compound & space group & case & method & remark & result & experiment \\
\hline
scheelite SrWO$_4$ & - & - & PET-OMAD-S (machine-learned potential) & - & V/N 14 A^3/atom & - \\
zinc-blende GaAs & F-43m & - & AM05 & - & theoretical bandgap energy 0.5 eV & band gap 1.35 eV (direct) \\
defect chalcopyrite CdAl$_2$S$_4$ & - & (110) biaxial strain, ε$_∥$ = +2%, ε$_⊥$ = 0 & rSCAN & - & theoretical bandgap energy 3.3 eV & unstrained CdAl2S4 (tetragonal, I-4): band gap 4.2 eV (approximate) \\
NaCuVO$_4$ & Cmcm & - & DFT-PBEsol & doubtful & density of states within about 0.4 eV of the Fermi energy 0.299 states/eV per atom & - \\
rock-salt CaTe & - & - & HSE06@PBE & - & theoretical minimum direct band gap 3.574 eV & - \\
Bi$_3$InS$_3$Se$_3$ & R3m & - & r2SCAN+D4 & - & hole eff. mass (directional harmonic avg.) 0.499 mₑ & - \\
GaScN2 & P3m1 & - & DFT-HSE06 & - & theoretical bandgap energy 3.3 eV & - \\
NaSi$_2$N$_3$ & Cmc2$_1$ & shear strain of +3.38% between the [100] and [001] directions & HSE06@PBE & - & theoretical minimum direct band gap 5.786 eV & - \\
In2AlP3 & P3m1 & - & HSE06@PBE & - & theoretical minimum direct band gap 1.948 eV & - \\
HgCdSTe & R3m & +1.5% biaxial strain in the (10-10) plane, other dimensions held & DFT-PBE & doubtful: the gap is so narrow that the bands may be crossed or inverted & theoretical bandgap energy 0.0 eV & - \\
PtNi$_3$SiGe$_3$ & Pm & -0.8% [001] uniaxial strain & DFT-PBE & - & longest Pt–neighbour distance in the first coordination sphere 2.887 Å; average strain perpendicular to the loading direction 0.252 % & - \\
cubic SrTiO$_3$ & Pm$\bar{3}$m & - & TASK & - & electron effective mass m* 0.64 mₑ & electron mass 1.5 mₑ (a cyclotron mass, at a low temperature, by quantum oscillations, on electron-doped single crystals) \\
Nb$_3$MoS$_8$ & Pmm2 & +1% [001] uniaxial strain & GFN1-xTB (tight binding) & doubtful: it relaxed to a cell whose proportions differ from the given one's by over 8% & density of states within about 0.4 eV of the Fermi energy 0.715 states/eV per atom; strain energy per atom 0.537 meV atom⁻¹; uniaxial stress (tension positive) 0.953 GPa & - \\
ordered Cs$_{0.5}$Na$_{0.5}$F & R$\bar{3}$m & (0001) biaxial strain, ε$_∥$ = +1.5%, ε$_⊥$ = 0 & DFT-PBE & without LO-TO splitting & highest Γ-point phonon frequency 246 1/cm & - \\
Be2TaVC2 & P-6m2 & +0.75% biaxial strain in the (10-10) plane & DFT-r2SCAN & - & theoretical bandgap energy 0.0 eV & - \\
rutile GeO$_2$ & P4$_2$/mnm & - & r2SCAN+D3(BJ)-ATM & - & V/N 9 A^3/atom & volume 9.21 Å³/atom (diffraction) \\
tetragonal perovskite PbTiO$_3$ & - & - & GW (G₀W₀@LDA) & - & theoretical bandgap energy 3.5 eV & - \\
LiCuMn$_2$O$_4$ & P$\bar{1}$ & biaxially strained by -2.4% in the (001) plane & DFT-PBE & - & longest Cu–neighbour distance in the first coordination sphere 1.822 Å; relative change in the (001) interplanar spacing 0.792 % & - \\
NaCl-type LaSb & - & biaxially strained by +1% in the (001) plane & rSCAN & doubtful & density of states within about 0.2 eV of the Fermi energy 0.076 states/eV per atom & - \\
MgZn$_2$O$_3$ & P3m1 & - & DFT-PBEsol & - & hole eff. mass (directional harmonic avg.) 0.778 mₑ; Voigt–Reuss–Hill shear modulus 42.13 GPa; isotropic Young's modulus in the Voigt–Reuss–Hill (VRH) scheme 114.5 GPa; elastic constant C$_{11}$ 199.5 GPa; elastic constant C$_{12}$ 115.9 GPa & - \\
Mn2FeCo & P4/mmm & - & MEAM (force field) & without LO-TO splitting & highest Γ-point phonon frequency 239 1/cm & - \\
ordered Mg$_{0.4}$Zn$_{0.6}$O & I$\bar{4}$m2 & P = 12 GPa & rigid-ion Morse (force field) & - & V/N 11 A^3/atom & - \\
ordered Sn$_{0.5}$Ge$_{0.5}$Bi$_2$Te$_4$ & - & atomically thin sheet, +1.5% in-plane uniaxial strain perpendicular to the shortest lattice vector & DFT-PBE & - & hole eff. mass (directional harmonic avg.) 0.678 mₑ; strain energy per atom 1.102 meV atom⁻¹; 2D uniaxial stress σ (positive in tension) 1.051 N/m & - \\
A15 Ti$_3$Au & - & biaxially strained by +1.6% in the (001) plane & EAM (force field) & - & V/N 19 A^3/atom & unstrained Ti3Au (Pm-3n): volume 16.54 Å³/atom (diffraction) \\
LiFePO4 & I-4 & spins alternating (110) planes & DFT-PBEsol & - & V/N 12 A^3/atom & LiFePO4 (Pnma): volume 10.41 Å³/atom (diffraction) \\
NaLaRu$_2$O$_6$ & P4/mmm & - & DFT-r2SCAN & - & net magnetization 0.0 μB per atom & - \\
PbGe3Se2Te2 & C2/m & - & DFT-PBEsol & doubtful: the gap is so narrow that the bands may be inverted & electron effective mass m* 0.10 mₑ & - \\
ordered BaZr$_{0.5}$Ti$_{0.5}$O$_3$ & Fm$\bar{3}$m & (001) biaxial strain, ε$_∥$ = +2%, ε$_⊥$ = 0 & DFT-PBEsol & - & avg. NN distance r$_{NN}$ 2.191 Å; shortest center-to-vertex distance in the Zr coordination polyhedron 2.100 Å; longest Zr–neighbour distance in the first coordination sphere 2.132 Å & - \\
Li2TaNbO6 & R-3 & +2% biaxial strain in the (0001) plane & DFT-PBE & doubtful & hole eff. mass (directional harmonic avg.) 1.854 mₑ & - \\
β-Si$_3$N$_4$ & - & -1% [1$\bar{1}$00] uniaxial strain & DFT-PBE & - & V/N 11 A^3/atom & unstrained Si3N4 (P63/m): volume 10.40 Å³/atom (295 K, diffraction) \\
cubic BaTiO3 & Pm-3m & - & HSEsol & - & theoretical bandgap energy 3.2 eV & band gap 3.41 eV (thermal gap from high-temperature equilibrium conductivity (above 600 C), conductivity minimum vs PO2) \\
LiBSeTe & Pmm2 & in the unit cell of LiBSTe & DFT-PBEsol & - & avg. NN distance r$_{NN}$ 2.195 Å; mean Se-site bond distance (CN = 2) 2.021 Å & - \\